Simulation summary

Within SCAN, CuAu-ordered GaAlN2 in P-4m2 (+2% biaxial strain in the (001) plane, other dimensions held) is found to have an energy relative to the unstrained cell of 11.86 meV/atom and a mean in-plane stress, positive in tension of 8.780 GPa.

PdMn in Pm-3m (on the lattice of NiMn) was studied in WC, where its density of states within about 0.2 eV of the Fermi level equals 0.812 states/eV per atom, its mean Fermi velocity equals 4.492 10⁵ m/s, its spin polarisation near the Fermi level equals -35.88 % and its largest spin moment on one atom equals 3.459 μB. Experimentally, unstrained PdMn (CuAuI type, P4/mmm) has an ordered moment of 4.4 μB (for Mn, 298 K, neutron diffraction).

Within SevenNet-0 (machine-learned potential), h-BN-type MgO (at 16 GPa) (remark: without LO-TO splitting) is found to have a highest zone-center phonon frequency of 607 cm⁻¹. As measured, MgO (rocksalt, Fm-3m) at ambient pressure has a highest zone-centre phonon of 396 cm⁻¹ (single crystal, 300 K, infrared spectroscopic ellipsometry).

LaScO3 in P21/m was studied in DFT (PBEsol) (remark: doubtful), where its hole mass (harmonic mean over directions) equals 2.280 m_e.